Computed values

Within r2SCAN, AgTiTe$_2$ (space group #164) is found to have a calculated band gap of 0.00 eV.

Within r2SCAN+U, Sm$_2$NiMnO$_6$ (space group #14) (element: O) is found to have an energy of a vacancy of O in a face of 2.29 eV.

Within r2SCAN, with faces that a learned potential relaxed and DFT didn't, LaNb$_2$O$_6$ (space group #51) is found to have a formation energy of a 5 nm particle, from slabs that a learned potential relaxed and DFT didn't of -3.046 eV per atom.

Ag2GeS3 (space group Cmc21) was studied in r2SCAN, where its density equals 4.76 g/cm³, its energy above competing phases equals 5 meV/atom and its cohesive energy equals 3.38 eV/atom. When it is measured, the density is 4.828 g/cm³ (orthorhombic, calculated from lattice parameters, X-ray).

Within r2SCAN+rVV10, YPtSb (space group F-43m) is found to have a net magnetic moment of 0.00 μB per atom.

4H-SnS$_2$ (space group #186) was studied in HSE06, where its calculated band gap equals 2.15 eV. Experiment gives SnS2 (P63mc) a band gap of 2.22 eV (4-layer polytype, optical absorption).

Within rev-vdW-DF2, Cu$_2$WTe$_4$ (space group #114) is found to have a density of 6.44 g/cm³ and an energy above competing phases of 96 meV/atom.

SrCu$_2$O$_2$(103) (space group #141) was studied in r2SCAN, where its surface energy equals 0.91 J/m².

Zr$_2$Nb$_2$C$_3$As (space group #166) was studied in r2SCAN, where its surface energy of the lowest termination of the easiest face at the C-rich limit equals 1.45 J/m² and its work function of the lowest termination of the easiest face at the C-rich limit equals 5.53 eV.

Bi2Te3-type In$_2$Te$_3$(0001) was studied in r2SCAN+rVV10, where its work function equals 5.54 eV.

Within r2SCAN+rVV10, Rb2Sn2O3 (space group I213) is found to have a shear modulus of 17 GPa and a Young's modulus of 43 GPa.

SrMg$_2$Cl$_6$ (space group #162) was studied in r2SCAN, where its formation energy equals -2.38 eV per atom.

Within r2SCAN, the (110) surface of CaF2 (space group Fm-3m) is found to have a surface energy of 0.66 J/m². Measurements on CaF2 (Fm-3m) find a surface energy of 0.45 J/m² (298 K).

Within HSE06, LiAgMg$_3$Ge$_2$S$_8$ (space group #81) is found to have a calculated band gap of 3.00 eV.

Gd$_2$O$_3$ (space group #166) was studied in HSE06, where its calculated band gap equals 5.11 eV. As measured, Gd2O3 (Ia-3) has a band gap of 5.3 eV (approximate).

Th$_{13}$O$_{14}$Te$_{12}$ (space group #129) was studied in r2SCAN+rVV10, where its shear modulus equals 51 GPa and its Young's modulus equals 126 GPa.